DFT results

As measured, unstrained CdCl2 (R-3m) has a volume of 24.94 Å³/atom (diffraction). Calculations on cadmium dichloride (CdCl2) (space group No. 166) (+0.75% biaxial strain in the (0001) plane) with LDA yield a mean atomic volume of 23.6 Å³/atom.

With MACE-MPA-0 (machine-learned potential), we obtain for GeYInSe4 (space group I-4m2) (remark: without LO-TO splitting) a maximum zone-center phonon frequency (no LO-TO splitting) of 179 cm^-1.

Calculations on ordered Cd0.5Zn0.5Te0.5Se0.5 (space group No. 160) with PET-OMAD-S+D3(BJ) (machine-learned potential) yield a mean atomic volume of 27.1 Å³/atom.

Calculations on ordered YSc0.5In0.5N2 (space group No. 10) with PBEsol yield a hole conductivity effective mass (directional harmonic mean) of 0.396 mₑ, a Voigt–Reuss–Hill shear modulus of 110.6 GPa, an isotropic Young's modulus in the Voigt–Reuss–Hill (VRH) scheme of 275.3 GPa, a ν (Hill average) of 0.245 and a polycrystalline longitudinal sound velocity of 7.240 km/s.

With MACE-MPA-0 (machine-learned potential), we obtain for Ga2SbBi (space group No. 160) (on the lattice of Al2SbBi) a lowest zone-center optical phonon frequency (negative if imaginary) of 42.98 cm^-1.

With PBE, we obtain for Ge2N2O (space group No. 36) (+2% biaxial strain in the (001) plane) a computed band-gap energy of 2.25 eV.

Experiment gives CdFe2O4 (alloy, Fd-3m) a smallest direct gap of 2.1 eV (film, 130 nm, optical absorption). Calculations on cadmium iron oxide (CdFe2O4) (space group No. 141) with HSE06 yield a computed lowest direct band-gap energy E_dir of 2.987 eV and a maximum local spin moment of 4.213 Bohr magnetons.

With LDA, we obtain for Mn3PtN (space group No. 166) (+3% biaxial strain in the (10-10) plane, other dimensions held) a magnetic moment per atom of 0.00 μ_B/atom.

With PET-OMat-S (machine-learned potential), we obtain for Mn2GaAl2Pb (space group No. 99) (remark: without LO-TO splitting) a maximum zone-center phonon frequency (no LO-TO splitting) of 314 cm^-1.

With PBEsol, we obtain for ordered Hf0.5Zr0.25Ti0.25N (space group No. 65) (+5.4% shear strain between [001] and [010]) a computed band-gap energy of 0.00 eV.

With PET-OMat-S (machine-learned potential), we obtain for PdNi3Si4 (space group No. 6) (+0.75% biaxial strain in the (100) plane) a mean atomic volume of 13.0 Å³/atom.

With PBE, we obtain for an atomically thin sheet of WSSe (-2% biaxial strain in its plane) (remark: doubtful) an E_vac − E_CBM of 3.26 eV.

Calculations on ordered Ge0.5Si0.5O2 (space group No. 31) (+2.4% biaxial strain in the (001) plane) with PBE yield a hole conductivity effective mass (directional harmonic mean) of 1.479 mₑ.

Calculations on In2GaN3 (space group No. 9) with HSE06@PBE yield a computed lowest direct band-gap energy E_dir of 0.996 eV.

With rev-vdW-DF2, we obtain for PbCdSe2 (space group No. 187) a formation energy from the elements of -0.29 eV atom⁻¹.

With PBE+U, we obtain for Eu4Ir7As6 (space group Im-3m) a formation energy from the elements of -0.54 eV atom⁻¹.